Crystal & Symmetry & System & Method & Remark & Result & expt. \\
\hline
C12H4P2Se2 & P-1 & at 4 GPa & HSE06+D3 & - & first-shell C bond distance (max.) 1.544 Å; volume strain ε$_V$ -22.21 % & - \\
LaZnNb2O7Cl & P4/mmm & - & PET-OMat-S (machine-learned potential) & - & bulk modulus B 136 GPa & - \\
Ge9 Sn1 & No. 82 & - & PET-OMAD-S (machine-learned potential) & - & frequency of the lowest Γ-point optical mode (negative values denote imaginary frequencies) 75.01 1/cm & - \\
In1 Mg1 Ni1 Pt1 & No. 216 & +2% [111] uniaxial strain & r2SCAN & - & lattice parameter a 6.320 Å; crystal density 10.34 g/cc; average nearest-neighbor distance ⟨d$_{NN}$⟩ 2.717 Å; d$_{min}$(Mg–first shell) 2.713 Å; first-shell Mg bond distance (max.) 2.808 Å; average lateral strain -0.566 % & - \\
Na3Ag3Bi2 & R-3m & - & HSE06 & - & crystal density 6.171 g/cc; average nearest-neighbor distance ⟨d$_{NN}$⟩ 3.053 Å; lattice parameter a 5.806 Å; c 22.41 Å; ⟨d⟩ from the Bi site to its 3 NNs 2.832 Å & - \\
Ga1 O4 Ta1 & No. 1 & - & HSE06 & - & crystal density 8.097 g/cc; average nearest-neighbor distance ⟨d$_{NN}$⟩ 1.909 Å; lattice parameter a 6.776 Å; cell length b 6.802 Å; c 7.205 Å & - \\
Ga2 S1 Se1 & No. 160 & (0001) plane strained biaxially by +2%, remaining dimensions unchanged & r²SCAN+D3(BJ) & without LO-TO splitting & highest optical phonon frequency at Γ 329 1/cm & unstrained GaSe0.5S0.5 (alloy, layered hexagonal, P63/mmc): highest zone-centre phonon = 340 cm⁻¹ (Raman spectroscopy) \\
Br1 Cl5 K2 V1 & No. 107 & - & r2SCAN & - & ΔE$_f$ -1.8 eV atom⁻¹ & - \\
C$_5$H$_9$Cl$_4$Hg$_2$NO$_2$ & No. 1 & - & r²SCAN+D3(BJ) & - & ΔE$_f$ -0.5 eV atom⁻¹ & - \\
N5 Sc4 Y1 & No. 166 & -1% [1-100] uniaxial strain & r2SCAN & - & lattice parameter a 3.223 Å; c 39.83 Å; crystal density 4.682 g/cc; average nearest-neighbor distance ⟨d$_{NN}$⟩ 2.271 Å; d$_{min}$(Sc–first shell) 2.260 Å; first-shell Sc bond distance (max.) 2.279 Å & - \\
TiCu2Ga & Fm-3m & - & PBEsol & - & bulk modulus B 155 GPa & - \\
Ag2 Cu1 F4 & No. 64 & (001)-plane biaxial strain: +0.5% & SCAN & - & maximum atom-resolved spin moment 0.741 μB & - \\
Ag1 In4 Ti5 & No. 123 & - & WC & - & near-Fermi-level density of states (DOS, window half-width ≈ 0.2 eV) 0.908 states/eV per atom & - \\
KNaCu2S2 & Pnnm & - & PBEsol & doubtful: it relaxed to a cell whose proportions differ from the given one's by over 8% & energy difference ΔE with respect to the Imm2 ordered configuration -0.680 meV/atom & - \\
Ba1 Ga5 Ir2 & No. 71 & - & PET-OMAD-S (machine-learned potential) & - & volume per atom 20 A^3/atom & - \\
Pb1 Te4 Zn3 & No. 221 & - & MACE-MPA-0 (machine-learned potential) & without LO-TO splitting & highest optical phonon frequency at Γ 137 1/cm & - \\
C$_7$H$_{10}$NO$_5$P & No. 2 & - & HSE06+D3(BJ) & - & computed minimum vertical band gap 4.810 eV & - \\
PbZn5Se6 & P3m1 & - & r²SCAN+D3(BJ) & doubtful: it includes the strain energy of another functional's geometry & ΔE$_f$ -0.7 eV atom⁻¹ & - \\
Al1 Cu6 Zr1 & No. 123 & - & MACE-MPA-0 (machine-learned potential) & - & ΔE$_f$ -0.1 eV atom⁻¹ & - \\
C$_{10}$H$_8$N$_2$S$_2$ & No. 14 & - & MGGAC & - & directionally averaged hole effective mass (harmonic mean) 1.412 m0 & - \\
Co1 Ni2 Se4 & No. 12 & (010)-plane biaxial strain: +1% & MACE-MPA-0 (machine-learned potential) & - & E$_{strain}$ 1.287 meV/atom; average of the two in-plane principal stresses (tension taken as positive) 1.216 GPa & - \\
Sn4Hg2S3Te3 & Pm & at 3 GPa & HSE06 & - & volume per atom 28 A^3/atom & - \\
H4MnO2F2 & C2/m & on the lattice of H4CuO2F2 & r²SCAN+rVV10 & - & average nearest-neighbor distance ⟨d$_{NN}$⟩ 1.215 Å; ⟨d⟩ from the Mn site to its 4 NNs 2.024 Å & - \\
Si2 Sn3 & No. 166 & at 1.5 GPa & r2SCAN & - & volume per atom 28 A^3/atom & - \\